CaMg2 [P63/mmc] by DFT (PBEsol) -> V/N 27.6 Å³ per atom [measured: volume 28.74 Å³/atom (293 K, diffraction)]
LaNiAl3 [#107] by PET-OMat-S (machine-learned potential) -> formation energy -0.56 eV per atom
rock-salt lanthanum monoarsenide, -3.6% biaxial strain in the (001) plane by CHGNet 0.3.0 (machine-learned potential) -> elastic strain energy 22.38 meV per atom, average in-plane stress (σxx + σyy)/2 (tensile > 0) -3.971 GPa
InAl4Sb5 [R3m] by DFT (PBE) -> hole eff. mass (directional harmonic avg.) 0.142 m0
fcc iridium by DFT (PBE) -> elastic stiffness c44 257.6 GPa [measured: C44 268.82 GPa (single crystal, 298 K)]
lanthanum monoxide (LaO) [#225] by DFT (PBEsol) (remark: doubtful) -> mean density of states in a window of roughly ±0.2 eV centred on EF 0.484 states/eV per atom
YAlP2 [#156] by DFT (PBE) -> V/N 25.9 Å³ per atom
Li2CdSiS4 [I-4] by r2SCAN meta-GGA -> V/N 20.8 Å³ per atom
KMgYH6 [P3m1] by r2SCAN meta-GGA -> V/N 10.7 Å³ per atom
ordered InSe0.5S0.5 [#31] by PBEsol+D3(BJ) (remark: doubtful: it relaxed to a cell whose proportions differ from the given one's by over 8%) -> formation energy -0.62 eV per atom
TlSe-type indium(II) telluride by PET-OMAD-S (machine-learned potential) -> V/N 30.6 Å³ per atom [measured: InTe (Fm-3m): volume 29.22 Å³/atom (diffraction)]
Ge4S5Se3 [P3m1] by PBE+D3(BJ) -> calculated density 4.664 g/cm³, average nearest-neighbor distance ⟨dNN⟩ 2.470 Å, lattice parameter a 3.476 Å, unit-cell edge length c 23.40 Å, average distance from the Ge site to its 6 nearest neighbors 2.474 Å
PtCuAl5 [Cm] by r2SCAN meta-GGA -> calculated density 6.162 g/cm³, average nearest-neighbor distance ⟨dNN⟩ 2.592 Å, lattice parameter a 12.14 Å, lattice parameter b 2.763 Å, unit-cell edge length c 6.514 Å, angle between the a and c axes of the conventional cell 104.0 °
AlYO3 [P3m1] by SevenNet-l3i5 (machine-learned potential) -> lowest zone-center optical phonon frequency (negative if imaginary) 130.6 1/cm
Ge5Si [#164] by r2SCANh -> computed min. direct gap 0.707 eV
lonsdaleite-type elemental tin by DFT (PBEsol) -> bulk elastic modulus 42 GPa [measured: Sn (I41/amd): bulk modulus 53 GPa]
HfTaMoC3 [#15] by r2SCAN meta-GGA (remark: doubtful: it includes the strain energy of another functional's geometry) -> formation energy -0.62 eV per atom
Ag2AlInTe4 [#82], +0.8% biaxial strain in the (001) plane by r2SCAN meta-GGA -> εzz (z normal to the (001) plane) -1.098 %
ordered In1.5Ga0.5O3 [#146], +3.6% shear strain between [0001] and [11-20] by SevenNet-0+D3(BJ) (machine-learned potential) -> elastic strain energy 2.725 meV per atom, shear component of the stress tensor 1.992 GPa
Ni2CoPd [#123] by PET-OMat-S (machine-learned potential) -> elastic stiffness c44 109.3 GPa
Zn6O4SeS [#164] by DFT (PBEsol) -> formation energy -0.90 eV per atom
Ba2HfZrO6 [P4/mmm] by PW91 -> computed band gap 3.38 eV
In2GeSiO7 [#8], on the lattice of Sc2GeSiO7 by DFT (PBEsol) -> computed min. direct gap 2.889 eV
olivine dimagnesium silicate, +0.75% uniaxial strain along [100] by DFT (PBE) -> hole eff. mass (directional harmonic avg.) 2.243 m0, elastic strain energy 0.234 meV per atom, uniaxial stress (tension positive) 1.173 GPa
Li5SbO [#216], on the lattice of Li5BiO by DFT (PBEsol) -> effective mass of electrons 0.11 m0
In6As5N [#157] by AM05 (remark: doubtful: it includes the strain energy of another functional's geometry) -> formation energy -0.11 eV per atom
MnCoNi6 [#12], +1% biaxial strain in the (001) plane, other dimensions held by DFT (PBE) -> mean density of states in a window of roughly ±0.2 eV centred on EF 1.313 states/eV per atom, spin polarization near the Fermi level -66.16 %, largest local magnetic moment (spin contribution) 3.318 μB, elastic strain energy 2.889 meV per atom, average in-plane stress (σxx + σyy)/2 (tensile > 0) 4.027 GPa
CdZnSSe [#26], +2.4% uniaxial strain along [010], other dimensions held by PBE0@PBE -> computed band gap 2.64 eV [measured: Cd0.5Zn0.5S0.5Se0.5 (wurtzite, P63mc): band gap 2.43 eV (film, 300 K, optical transmission)]
InGa5N6 [#8], -1% biaxial strain in the (001) plane by DFT (PBEsol) -> lattice parameter a 11.86 Å, lattice parameter b 3.201 Å, unit-cell edge length c 7.764 Å, calculated density 6.388 g/cm³, average nearest-neighbor distance ⟨dNN⟩ 1.949 Å, min. N–1NN distance 1.911 Å
ordered InSb0.25P0.75 [#215] by PET-OMAD-S (machine-learned potential) (remark: without LO-TO splitting) -> ω_max(Γ) 297 1/cm
Ru2PtNi [#123] by DFT (PBEsol) -> lattice parameter a 3.706 Å, unit-cell edge length c 3.817 Å, calculated density 14.44 g/cm³, average nearest-neighbor distance ⟨dNN⟩ 2.621 Å, min. Pt–1NN distance 2.621 Å, distance from platinum to the furthest atom in its first coordination sphere 2.660 Å
cubic strontium difluoride [#225] by DFT (PBEsol) -> V/N 16.0 Å³ per atom [measured: volume 15.54 Å³/atom (diffraction)]